formula & space group & case & theory & result & measured \\
\hline
K$_2$ZnO$_2$ & Ibam & - & AMSET without the carriers' screening of phonons (r2SCAN's bands fitted to HSE06's, with spin-orbit coupling) & ratio of POP to total scattering rate for electrons in the pristine crystal at T = 600 K 99 %; AMSET peak σS² along the most favourable axis divided by σS² along the least favourable axis at equal n-type doping and 600 K 1.3; peak n-type thermoelectric power factor S²σ at 600 K along the most favorable axis, from AMSET 1.5 μW/(cm K²); electrical conductivity at an electron concentration of 10¹⁹ cm⁻³ and 600 K (AMSET) 13 S/cm; electron mobility at n = 10¹⁹ cm⁻³ and 600 K (AMSET) 8 cm2/V·s & - \\
Ti3VMo & P21/m & - & r2SCAN & enthalpy of formation -0.1 eV per atom & - \\
Sr2Cu5Al5 & Cmmm & (100) surface & r2SCAN & WF 3.7 eV & - \\
spinel Sn$_3$N$_4$ & - & - & r2SCAN & bulk modulus K 187 GPa & bulk modulus = 149 GPa (γ, spinel, equation of state) \\
Cd$_4$BeTe$_5$ & I$\bar{4}$ & - & HSEsol, of the electrons alone, at long wavelengths & birefringence magnitude 0.012; optical index n 2.690 & - \\
Y$_2$SiP & Cmcm & - & HSE06 & calculated electronic band gap 0.0 eV & - \\
Fe$_5$Co$_6$Si(123) & Immm & - & r2SCAN & WF 4.9 eV & - \\
Sr$_3$InRhO$_6$ & R$\bar{3}$c & - & r2SCAN+rVV10 & magnetization M 0.0 μB per atom & - \\
hcp Zn & P6$_3$/mmc & spin-paired calculation & r2SCAN & calculated electronic band gap 0.0 eV & Zn (P63/mmc): band gap = 0 eV (a metal, no gap) \\
fcc Al & - & - & r2SCAN & cell volume per atom 16 Å³ per atom & volume = 16.41 Å³/atom (diffraction) \\
ordered Ga$_{0.5}$Al$_{0.5}$Sb & P$\bar{4}$m2 & temperature: 300 & r2SCAN & largest eigenvalue of κ$_{lat}$ (r2SCAN, phonon BTE, T = 300 K) 45.36 W/(m K); average lattice thermal conductivity κ$_L$ at 300 K without isotope scattering (Boltzmann transport equation, r2SCAN) 44.71 W/(m K); four-phonon contribution to the total scattering rate of heat-carrying phonons at 300 K (BTE, r2SCAN) 18.4 %; cutoff MFP giving half of the total lattice thermal conductivity at 300 K by the BTE with the r2SCAN meta-GGA 1162.4 nm; aa component of the lattice thermal conductivity tensor at 300 K (BTE with r2SCAN force constants) 45.36 W/(m K); lattice contribution to the thermal conductivity along b at 300 K (Boltzmann transport, r2SCAN meta-GGA) 45.36 W/(m K) & - \\
BaNi$_5$Sb$_3$ & Cmcm & - & r2SCAN & shear modulus of elasticity 36 GPa; Young's modulus (Y) 98 GPa & - \\
zinc blende BePo & - & - & r2SCAN & largest eigenvalue of κ$_{lat}$ (r2SCAN, phonon BTE, T = 300 K) 48.73 W/(m K) & - \\
GaAsO$_4$ & C222$_1$ & - & HSE06 & calculated smallest direct gap 5.50 eV; calculated band gap including spin-orbit coupling 5.50 eV; mass density 3.64 g/cm³; energy above the convex hull of competing phases -83 meV atom⁻¹ & GaAsO4 (hexagonal, P3121): density = 4.2 g/cm³ (calculated from X-ray cell) \\
La$_2$PtO$_4$ & Cmce & - & HSE06 & calculated smallest direct gap 1.95 eV & - \\
InGeSe & R-3m & - & perturbation theory (r2SCAN) & high-frequency dielectric constant ε$_∞$ used in the AMSET calculation 9.5 & - \\